Calculations on AgLi$_{5}$Se$_{3}$ (space group C2/c, No. 15) with r2SCAN shifted to the HSE06 gap yield a static refractive index n(0) of 2.20, an optical dielectric constant of 4.84, an index of refraction at 589 nm of 2.32, a long-wavelength birefringence of 0.023, a birefringence at 589 nm of 0.049 and a ν$_{d}$ of 11.
With r2SCAN+rVV10 shifted to the HSE06 gap, we obtain for Y$_{2}$LaTl$_{3}$Se$_{6}$ (space group C2/m, No. 12) a static refractive index n(0) of 2.70, an optical dielectric constant of 7.31, an index of refraction at 589 nm of 2.96, a long-wavelength birefringence of 0.073, a birefringence at 589 nm of 0.100 and an energy at which direct absorption first reaches 1 per micrometre of 2.83 eV.
Calculations on S$_{2}$Br$_{2}$ (space group Aea2, No. 41) with r2SCAN+rVV10 shifted to the HSE06 gap yield a static refractive index n(0) of 2.28, an optical dielectric constant of 5.19, an index of refraction at 589 nm of 2.47, a long-wavelength birefringence of 0.623, a birefringence at 589 nm of 0.820 and a ν$_{d}$ of 7.3.
Calculations on RaIF (space group P4/nmm, No. 129) with r2SCAN+rVV10 shifted to the HSE06 gap yield a static refractive index n(0) of 1.89, an optical dielectric constant of 3.57, an index of refraction at 589 nm of 1.93, a long-wavelength birefringence of 0.009, a birefringence at 589 nm of 0.009 and a ν$_{d}$ of 33.
Calculations on La3BeAlS7 (space group P63) with r2SCAN shifted to the HSE06 gap yield a static refractive index n(0) of 2.47, an optical dielectric constant of 6.12, an index of refraction at 589 nm of 2.61, a long-wavelength birefringence of 0.041, a birefringence at 589 nm of 0.050 and a ν$_{d}$ of 14.
Calculations on C$_{13}$H$_{13}$NOS (space group P2$_{1}$, No. 4) with r2SCAN+rVV10 shifted to the HSE06 gap yield a static refractive index n(0) of 1.82, an optical dielectric constant of 3.32, an index of refraction at 589 nm of 1.89, a long-wavelength birefringence of 0.232, a birefringence at 589 nm of 0.278 and a ν$_{d}$ of 14.
Calculations on VBaSbO$_{6}$ (space group P-31c, No. 163) with r2SCAN shifted to the HSE06 gap yield a static refractive index n(0) of 2.07, an optical dielectric constant of 4.27, an index of refraction at 589 nm of 2.16, a long-wavelength birefringence of 0.094, a birefringence at 589 nm of 0.112 and a ν$_{d}$ of 15.
With r2SCAN shifted to the HSE06 gap with spin–orbit coupling, we obtain for AsI$_{3}$ (space group R-3, No. 148) a static refractive index n(0) of 2.82, an optical dielectric constant of 7.93, an index of refraction at 589 nm of 3.31, a long-wavelength birefringence of 0.150, a birefringence at 589 nm of 0.265 and an energy at which direct absorption first reaches 1 per micrometre of 2.65 eV. When it is measured, the refractive index is 2.23 (D0_5 type, single crystal, along c) and the electronic permittivity is 3.9 (along c).
Calculations on ordered Ga$_{0.75}$Al$_{0.25}$N (space group P-43m, No. 215) with r2SCAN shifted to the HSE06 gap yield a static refractive index n(0) of 2.17, an optical dielectric constant of 4.72, an index of refraction at 589 nm of 2.23, a ν$_{d}$ of 27, an energy at which direct absorption first reaches 1 per micrometre of 3.64 eV and a calculated energy difference ΔE (absorption onset minus band gap) of 0.01 eV.
With r2SCAN+rVV10 shifted to the HSE06 gap, we obtain for orthorhombic BaI$_{2}$ a static refractive index n(0) of 2.04, an optical dielectric constant of 4.18, an index of refraction at 589 nm of 2.11, a long-wavelength birefringence of 0.012, a birefringence at 589 nm of 0.012 and a ν$_{d}$ of 22.
Calculations on Sn$_{2}$Cs$_{3}$Br$_{4}$Cl$_{3}$ (space group Immm, No. 71) with r2SCAN+rVV10 shifted to the HSE06 gap yield a static refractive index n(0) of 2.14, an optical dielectric constant of 4.60, an index of refraction at 589 nm of 2.39, a long-wavelength birefringence of 0.337, a birefringence at 589 nm of 0.578 and an energy at which direct absorption first reaches 1 per micrometre of 1.42 eV.
Calculations on HgCs$_{4}$Sb$_{2}$ (space group R-3m, No. 166) with r2SCAN+rVV10 shifted to the HSE06 gap yield a static refractive index n(0) of 2.40, an optical dielectric constant of 5.77, an index of refraction at 589 nm of 3.20, a long-wavelength birefringence of 0.611, a birefringence at 589 nm of 1.577 and an energy at which direct absorption first reaches 1 per micrometre of 1.94 eV.
Calculations on Tl$_{3}$SCl (space group C2/m, No. 12) with r2SCAN+rVV10 shifted to the HSE06 gap yield a static refractive index n(0) of 2.90, an optical dielectric constant of 8.43, an index of refraction at 589 nm of 3.46, a long-wavelength birefringence of 0.282, a birefringence at 589 nm of 0.484 and an energy at which direct absorption first reaches 1 per micrometre of 1.57 eV.
With r2SCAN shifted to the HSE06 gap, we obtain for Pd$_{2}$FrF$_{5}$ (space group Imma, No. 74) a static refractive index n(0) of 1.79, an optical dielectric constant of 3.22, an index of refraction at 589 nm of 1.87, a long-wavelength birefringence of 0.100, a birefringence at 589 nm of 0.118 and an energy at which direct absorption first reaches 1 per micrometre of 2.81 eV.
With r2SCAN shifted to the HSE06 gap, we obtain for CdBaF$_{4}$ (space group Cmc2$_{1}$, No. 36) a static refractive index n(0) of 1.52, an optical dielectric constant of 2.32, an index of refraction at 589 nm of 1.53, a long-wavelength birefringence of 0.012, a birefringence at 589 nm of 0.013 and a ν$_{d}$ of 75.
With r2SCAN shifted to the HSE06 gap, we obtain for Li6GeBr8 (space group Fm-3m) a static refractive index n(0) of 1.97, an optical dielectric constant of 3.87, an index of refraction at 589 nm of 2.03, a ν$_{d}$ of 21, an energy at which direct absorption first reaches 1 per micrometre of 4.21 eV and a calculated energy difference ΔE (absorption onset minus band gap) of 0.27 eV.
Calculations on SnZnK$_{2}$O$_{4}$ (space group I-4, No. 82) with r2SCAN shifted to the HSE06 gap yield a static refractive index n(0) of 1.76, an optical dielectric constant of 3.09, an index of refraction at 589 nm of 1.80, a long-wavelength birefringence of 0.036, a birefringence at 589 nm of 0.031 and a ν$_{d}$ of 23.
With r2SCAN+U shifted to the HSE06 gap, we obtain for Mg4VO5 (space group I4/m) a static refractive index n(0) of 1.80, an optical dielectric constant of 3.25, an index of refraction at 589 nm of 1.83, a long-wavelength birefringence of 0.028, a birefringence at 589 nm of 0.034 and a ν$_{d}$ of 47.
With r2SCAN+rVV10 shifted to the HSE06 gap, we obtain for GaAsSeS$_{3}$ (space group P1, No. 1) a static refractive index n(0) of 2.49, an optical dielectric constant of 6.22, an index of refraction at 589 nm of 2.67, a long-wavelength birefringence of 0.090, a birefringence at 589 nm of 0.094 and an energy at which direct absorption first reaches 1 per micrometre of 2.90 eV.
Calculations on PtZnEu₂Ba₂O₈ (space group Pnma) with r2SCAN shifted to the HSE06 gap yield a static refractive index n(0) of 2.15, an optical dielectric constant of 4.62, an index of refraction at 589 nm of 2.26, a long-wavelength birefringence of 0.031, a birefringence at 589 nm of 0.062 and a ν$_{d}$ of 8.2.
With r2SCAN+rVV10 shifted to the HSE06 gap, we obtain for EuNa$_{4}$Ge$_{2}$Te$_{6}$ (space group C2, No. 5) a static refractive index n(0) of 2.50, an optical dielectric constant of 6.25, an index of refraction at 589 nm of 2.46, a long-wavelength birefringence of 0.254, a birefringence at 589 nm of 0.099 and an energy at which direct absorption first reaches 1 per micrometre of 1.64 eV.
With r2SCAN shifted to the HSE06 gap, we obtain for CuNaSe (space group P4/nmm, No. 129) a static refractive index n(0) of 2.57, an optical dielectric constant of 6.61, an index of refraction at 589 nm of 2.74, a long-wavelength birefringence of 0.060, a birefringence at 589 nm of 0.175 and an energy at which direct absorption first reaches 1 per micrometre of 1.25 eV.
Calculations on V$_{2}$ZrScO$_{6}$ (space group P1, No. 1) with r2SCAN+U shifted to the HSE06 gap yield a static refractive index n(0) of 2.36, an optical dielectric constant of 5.56, an index of refraction at 589 nm of 2.40, a long-wavelength birefringence of 0.276, a birefringence at 589 nm of 2.396 and an energy at which direct absorption first reaches 1 per micrometre of 1.80 eV.
With r2SCAN+rVV10 shifted to the HSE06 gap, we obtain for C$_{32}$H$_{34}$N$_{4}$O$_{10}$ (space group P-1, No. 2) a static refractive index n(0) of 1.78, an optical dielectric constant of 3.16, an index of refraction at 589 nm of 1.78, a long-wavelength birefringence of 0.364, a birefringence at 589 nm of 0.531 and an energy at which direct absorption first reaches 1 per micrometre of 1.82 eV.
With r2SCAN shifted to the HSE06 gap, we obtain for YF$_{3}$ (space group Cmcm, No. 63) a static refractive index n(0) of 1.57, an optical dielectric constant of 2.46, an index of refraction at 589 nm of 1.58, a long-wavelength birefringence of 0.050, a birefringence at 589 nm of 0.051 and a ν$_{d}$ of 100. In experiments on YF3 (Pnma), the refractive index is 1.46 (at 2500 nm) and the electronic permittivity is 2.453 (along c, 295 K, polarized infrared reflectance).
Calculations on Na$_{6}$O$_{5}$PBr (space group F-43m, No. 216) with r2SCAN shifted to the HSE06 gap yield a static refractive index n(0) of 1.55, an optical dielectric constant of 2.41, an index of refraction at 589 nm of 1.58, a ν$_{d}$ of 35, an energy at which direct absorption first reaches 1 per micrometre of 4.05 eV and a calculated energy difference ΔE (absorption onset minus band gap) of 0.08 eV.
Calculations on NaAgMnTe2 (space group P3m1) with r2SCAN+rVV10 shifted to the HSE06 gap yield a static refractive index n(0) of 2.64, an optical dielectric constant of 6.99, an index of refraction at 589 nm of 2.99, a long-wavelength birefringence of 0.028, a birefringence at 589 nm of 0.114 and an energy at which direct absorption first reaches 1 per micrometre of 1.91 eV.
With r2SCAN shifted to the HSE06 gap, we obtain for BaGeO$_{3}$ (space group P-62m, No. 189) a static refractive index n(0) of 1.72, an optical dielectric constant of 2.95, an index of refraction at 589 nm of 1.74, a long-wavelength birefringence of 0.062, a birefringence at 589 nm of 0.066 and a ν$_{d}$ of 45. Measurements on BaGeO3 (hexagonal) find a refractive index of 1.678 (at 589 nm, least principal value).
With r2SCAN+rVV10 shifted to the HSE06 gap, we obtain for C$_{22}$H$_{20}$Ag$_{2}$F$_{6}$N$_{4}$O$_{6}$S$_{2}$ (space group P-1, No. 2) a static refractive index n(0) of 1.72, an optical dielectric constant of 2.96, an index of refraction at 589 nm of 1.75, a long-wavelength birefringence of 0.291, a birefringence at 589 nm of 0.333 and a ν$_{d}$ of 28.
With r2SCAN shifted to the HSE06 gap, we obtain for ThBeLaN$_{3}$ (space group P2$_{1}$/m, No. 11) a static refractive index n(0) of 2.65, an optical dielectric constant of 7.01, an index of refraction at 589 nm of 2.92, a long-wavelength birefringence of 0.086, a birefringence at 589 nm of 0.205 and an energy at which direct absorption first reaches 1 per micrometre of 1.98 eV.
With r2SCAN shifted to the HSE06 gap, we obtain for Pb$_{9}$Rb$_{4}$ (space group P2$_{1}$/m, No. 11) a static refractive index n(0) of 3.91, an optical dielectric constant of 15.3, an index of refraction at 589 nm of 4.29, a long-wavelength birefringence of 0.370, a birefringence at 589 nm of 0.614 and an energy at which direct absorption first reaches 1 per micrometre of 0.78 eV.
Calculations on WLa$_{3}$O$_{6}$Cl$_{3}$ (space group P6$_{3}$/m, No. 176) with r2SCAN shifted to the HSE06 gap yield a static refractive index n(0) of 2.09, an optical dielectric constant of 4.38, an index of refraction at 589 nm of 2.14, a long-wavelength birefringence of 0.085, a birefringence at 589 nm of 0.095 and a ν$_{d}$ of 33.